{"formula": "GaAl2As3", "sg": "P63mc", "xc": "PET-OMat-S (machine-learned potential)", "V/N [Å3/atom]": 24}
{"formula": "Zr2NbCN2", "sg": "I4/mmm", "xc": "PBEsol", "V/N [Å3/atom]": 12}
{"formula": "CaPdAs2", "sg": "Cmcm", "xc": "r²SCAN", "V/N [Å3/atom]": 21}
{"formula": "Ir4MgCd2Si", "sg": "Amm2", "xc": "HSE12s", "V/N [Å3/atom]": 15}
{"formula": "CuZnGaS3", "sg": "Cm", "xc": "HSE06", "V/N [Å3/atom]": 19}
{"formula": "Ti4AlCNO", "sg": "Imm2", "xc": "MACE-MPA-0 (machine-learned potential)", "V/N [Å3/atom]": 12}
{"formula": "Sr2Sn", "sg": "Pnma", "xc": "r²SCAN", "V/N [Å3/atom]": 38, "measured": "volume = 37.95 Å³/atom (diffraction)"}
{"formula": "UCuSb2", "sg": "P4/nmm", "xc": "PBEsol", "V/N [Å3/atom]": 21}
{"formula": "TaMoCo5Al", "sg": "Amm2", "xc": "r²SCAN", "V/N [Å3/atom]": 12}
{"formula": "Cd3S2Te", "sg": "Imm2", "xc": "r²SCAN", "V/N [Å3/atom]": 28}
{"formula": "WMo2Se6", "sg": "Cm", "xc": "MACE-MPA-0+D3(BJ) (machine-learned potential)", "V/N [Å3/atom]": 20}
{"formula": "NbCo3", "sg": "R-3m", "xc": "SevenNet-l3i5 (machine-learned potential)", "V/N [Å3/atom]": 12}
{"formula": "Au3Cu3Ga", "sg": "P6_3/m", "xc": "r²SCAN", "V/N [Å3/atom]": 15}
{"formula": "Ca6S2OCl6", "sg": "P-31m", "xc": "rVV10", "V/N [Å3/atom]": 24}
{"formula": "RhSn2", "sg": "I4/mcm", "xc": "PBEsol", "V/N [Å3/atom]": 19, "measured": "volume = 19.37 Å³/atom (diffraction)"}
{"formula": "Hf2BC3", "sg": "Imm2", "xc": "r²SCAN", "V/N [Å3/atom]": 9}